## ferrous sulfide (P321)
HSE06 results
E_form: -0.78 eV/atom
measured: FeS (P-62c): formation enthalpy = -101.4 kJ/mol (powder, oxide melt solution calorimetry)

## Th2SeS3 (P21/m)
rev-vdW-DF2 results
E_form: -2.08 eV/atom

## Ga2ZnMn3Y3 (P-62m)
r2SCAN results
volume: 20.6 Å³/atom

## Ti3Ge (Pm-3n)
PBE results
density: 5.57 g/cm3
ΔE vs. competing phases: 52 meV atom⁻¹
cohesive energy (E_coh): 5.31 eV/atom
total DOS at the Fermi energy: 1.65 per eV per atom

## PtNa2Se2 (Cmc2_1)
r2SCAN+rVV10 results
volume: 22.1 Å³/atom

## Ni3Se4 (Fd-3m)
r2SCAN+rVV10 results
E_form: -0.38 eV/atom

## Ba2TeS3 (Pmc2_1)
HSE06 results
calculated electronic band gap: 1.39 eV

## MnMg3O4 (Pm-3m)
r2SCAN+U results
volume: 9.8 Å³/atom

## cubic lithium cesium molybdate
r2SCAN+rVV10 results
total magnetic moment per atom: 0.00 Bohr magnetons per atom

## Cs2AgAlF6 (R-3m)
r2SCAN results
density: 4.92 g/cm3
ΔE vs. competing phases: -22 meV atom⁻¹
cohesive energy (E_coh): 4.37 eV/atom

## Pd2CsP2 (C2/m)
r2SCAN+rVV10 results
density: 5.56 g/cm3
ΔE vs. competing phases: -7 meV atom⁻¹
cohesive energy (E_coh): 3.95 eV/atom
total DOS at the Fermi energy: 0.26 per eV per atom

## Sr3Bi2 (R-3c)
r2SCAN+rVV10 results
volume: 45.5 Å³/atom

## ZnMg3S3Br2 (P3m1), spin-paired calculation
r2SCAN+rVV10 results
E_form: -1.45 eV/atom

## PtPb2I6 (P-1)
r2SCAN+rVV10 results
E_form: -0.52 eV/atom

## GaFe3Se6 (P6_3)
r2SCAN results
volume: 24.8 Å³/atom

## potassium auride (Fm-3m)
PBE results
density: 4.92 g/cm3
cohesive energy (E_coh): 2.21 eV/atom